At the r2SCAN meta-GGA level, a neutral La interstitial (La_i) in Na2LaYSe4 in P2/m, no. 10 (calculated in a cell of 32 atoms) (remark: doubtful: the moment doesn't fit the electron count, so bands are partly filled on this k-mesh) shows a net spin moment of the cell of 0.644 μB and a largest spin moment on one atom of 0.073 μB.
At the r2SCAN meta-GGA level, a substitutional Te impurity at the S site (TeS) in ordered LaSe0.5S0.5 in P4/mmm, no. 123 (1 out of 8) shows a lattice constant a of 4.273 Å, a lattice constant c of 6.042 Å, a mean distance from the doped site to its 6 nearest neighbours of 3.185 Å and a change in volume per atom of 1.982 %.
At the r2SCAN meta-GGA level, PtPd2Ni4 in R3m, no. 160 shows a density of states within about 0.2 eV of the Fermi level of 0.714 states/eV per atom, a spin polarisation near the Fermi level of -58.29 % and a largest spin moment on one atom of 1.042 μB.
According to PBEsol0, LiCu3TiTe4 in P-43m, no. 215 has a calculated band gap of 2.44 eV. Measurements on it find a band gap of 1.34 eV (powder, diffuse reflectance).
According to TPSS, the (11-20) facet of Zr2N2S in P-3m1, no. 164 (5.4 Å slab) has a calculated smallest direct gap of 0.941 eV.
According to DFT-LDA, a substitutional Si impurity at the O site (SiO) (next to 2 Mg and 2 Mo) in majindeite (Mg2Mo3O8) (1 out of 16) (remark: doubtful: the cells may differ in a second way, such as a distortion that only some of them made, so their differences needn't come from the stated change) has a density of states within about 0.4 eV of the Fermi level of 0.214 states/eV per atom.
At the HSE06 hybrid DFT level, a substitutional Pt impurity at the Cu site (PtCu) in Ti3Cu2Al in P4/mmm, no. 123 (1 out of 8) shows a density of states within about 0.4 eV of the Fermi level of 0.756 states/eV per atom.
At the r²SCAN+SOC level, a neutral Pd-on-Sb antisite defect (PdSb) (site 3 of 3) in Sr2PdPt3Sb4 in P-4m2, no. 115 (relative to the pure elements, supercell of 30 atoms) (remark: doubtful: it includes the strain energy of another functional's geometry) shows a formation energy of 1.74 eV.
According to DFT (PBEsol), V4Mo3 in R-3m, no. 166 has an elastic constant C33 of 304.7 GPa, an elastic constant C44 of 95.27 GPa, a Poisson's ratio (Hill average) of 0.366, a longitudinal speed of sound in a polycrystal of 6.218 km/s, a transverse speed of sound in a polycrystal of 2.861 km/s and an elastic Debye temperature of 399.4 K.
According to DFT (PBEsol), the (110) facet of distrontium divanadate in C2/m, no. 12 (17.6 Å slab) has an electron affinity of 3.05 eV.
At the HSE03 level, a neutral V vacancy (next to 8 V) in V2Ru in P-3m1 (36-atom cell) (remark: doubtful: the average over energy may be far from the value at the Fermi level itself, and can even change the other way) shows a density of states within about 0.4 eV of the Fermi level of 0.514 states/eV per atom.
At the DFT (PBEsol) level, Co3Cu2Al8 in Cmmm, no. 65 shows a lowest optical phonon at the zone centre (negative if imaginary) of 107.4 cm⁻¹.